rock-salt barium selenide [Fm-3m, cubic] by PET-OMat-S (machine-learned potential) → cell volume per atom 37 Å³/atom [measured: volume = 35.94 Å³/atom (diffraction)]
VTaO4 [I41md], +1% biaxial strain in the (001) plane by DFT-PBEsol → cell volume per atom 11 Å³/atom
CsKMgSe2 [P-4m2, tetragonal] by DFT (LDA) → cell volume per atom 33 Å³/atom
Mo2ReS6 [Cm] by PBE+D3(BJ) → cell volume per atom 17 Å³/atom